First-principles data

Au<sub>2</sub>Fe<sub>3</sub> [P4/mmm] | LDA | net spin moment 1.62 μB per atom
potassium niobate [Amm2] | mBJ (remark: doubtful: a reported test of magnetic order or of stability may not show what is said of it) | CBM effective mass 0.66 mₑ
C<sub>9</sub>H<sub>3</sub>Br<sub>2</sub>NO<sub>2</sub>S [C2/c] | rVV10 | formation energy from the elements -0.14 eV/atom
LaCoO3 [Imma] | PBEsol | crystal density 7.558 g/cm^3 | mean nearest-neighbor separation 2.005 Å | lattice constant a 5.300 Å | length of lattice vector b 7.516 Å | c-axis lattice parameter 5.424 Å | mean Co-site bond distance (CN = 6) 1.915 Å; vs expt.: LaCoO3 (perovskite, R-3c): density = 7.3 g/cm³ (from unit-cell volume)
CoFePd<sub>6</sub> [P4/mmm] | LDA | net spin moment 0.87 μB per atom
BaGeNa<sub>2</sub>SSe<sub>3</sub> [Cm], +1% equibiaxial strain in (001) | r2SCAN | average volume per atom 27.3 A^3/atom
Mg<sub>6</sub>O<sub>8</sub>Ti [Fm-3m] | SevenNet-0 (machine-learned potential) | bulk modulus B<sub>0</sub> 128 GPa
Na<sub>2</sub>O<sub>6</sub>RuSc [P4/mmm], P4/mmm ordered phase, 33% dissimilar pairs | r2SCAN | crystal density 3.888 g/cm^3 | mean nearest-neighbor separation 2.044 Å
Co<sub>4</sub>NbPt [F-43m], biaxially strained by +3% in the (001) plane, cell otherwise fixed | r2SCAN | net spin moment 1.12 μB per atom
Zn4O3Te [I-42m] | WC (remark: doubtful: the gap is so narrow that the bands may be crossed or inverted) | computed energy gap 0.07 eV
Ag<sub>3</sub>CuSe<sub>2</sub> [R32] | r2SCAN (remark: doubtful: the gap is so narrow that the bands may be crossed or inverted) | computed energy gap 0.09 eV
AlAs<sub>4</sub>Ga<sub>6</sub>P<sub>3</sub> [Imm2] | PET-MAD-S 1.6 (machine-learned potential) | average volume per atom 21.7 A^3/atom
As<sub>5</sub>O<sub>14</sub>Sb<sub>3</sub> [P-1] | SevenNet-l3i5+D3(BJ) (machine-learned potential) | formation energy from the elements -1.23 eV/atom
FeIrNiV [Pmmm], -0.5% equibiaxial strain in (001) | optB86b-vdW (remark: doubtful) | computed energy gap 0.00 eV
CFSr [C2/m], biaxially strained by -4.5% in the (001) plane, cell otherwise fixed | PBEsol | CBM effective mass 0.79 mₑ
FeCu2 [Fmmm], +1.5% biaxial strain in the (001) plane | PBEsol (remark: not the ground state) | net spin moment 0.00 μB per atom
FeRuSc<sub>10</sub> [P-1] | HSE06 | computed energy gap 0.00 eV
Ga<sub>2</sub>Li<sub>2</sub>O<sub>3</sub>Te [C2] | vdW-DF3-opt2 | computed energy gap 1.83 eV
cubic Laves phase Ir<sub>2</sub>Np | HSE06 | computed energy gap 0.00 eV; vs expt.: band gap = 0 eV (a metal, no gap)
AsB<sub>4</sub>BiSb<sub>2</sub> [Amm2] | r2SCAN | crystal density 6.720 g/cm^3 | mean nearest-neighbor separation 2.185 Å | lattice constant a 3.679 Å | length of lattice vector b 7.368 Å | c-axis lattice parameter 10.40 Å | mean Bi-site bond distance (CN = 4) 2.315 Å
CGeSi<sub>2</sub> [Cmm2], +1% [001] uniaxial strain | r2SCAN | DOS within ~0.4 eV of E<sub>F</sub> 0.044 states/eV per atom | energy relative to the unstrained structure 0.833 meV atom⁻¹ | uniaxial stress σ (positive in tension) 1.839 GPa
LaLuP2 [P4/mmm] | LDA | computed energy gap 0.00 eV
Al<sub>4</sub>As<sub>4</sub>InSb [I-4m2], at 4 gigapascals | r2SCAN | lattice constant a 4.073 Å | c-axis lattice parameter 28.79 Å | crystal density 4.480 g/cm^3 | mean nearest-neighbor separation 2.465 Å | shortest In–X distance (X in the first shell) 2.578 Å | longest In bond length in the first coordination shell 2.578 Å
Pb2ZnS2Se [Cmc21] | HSE06 | computed energy gap 1.61 eV